DFT results

CoTeI, neutral point defect V_I in a sheet, supercell size: 36 atoms by HSE06 => computed occupied-unoccupied gap 0.000 eV
Li2BaSiTe4 in I-42m, neutral Li-on-Si antisite, 32-atom cell, from the pure elements by r²SCAN => energy of formation 1.77 eV
Rb (001) in No. 139, 5.3 Å thick layer by r2SCAN+SOC => γ_surf 0.10 J/m²
FeSi-type RuSi in No. 198 by HSE06 => computed widest DOS gap near the Fermi level EF 0.768 eV, computed occupied-unoccupied gap 0.768 eV; vs measured: band gap = 0.26 eV (electrical transport)
cubic antiperovskite Rb3AuO by r²SCAN => lattice parameter a 5.509 angstrom; vs measured: a = 5.501 Å (diffraction)
Ca4PtBiO in No. 107, point defect S_O, 1 out of 5 by optB88-vdW => D(E) averaged from about 0.4 eV below to about 0.4 eV above EF 0.334 states/eV per atom
Ba2SnTe3 in P-3m1, (11-20) surface, 4.8 Å film by LDA => computed band gap 1.71 eV
ZrAuAl2, (001) slab, thickness ≈ 13 Å, indices referred to the ordered cell by optB88-vdW => work function φ 4.11 eV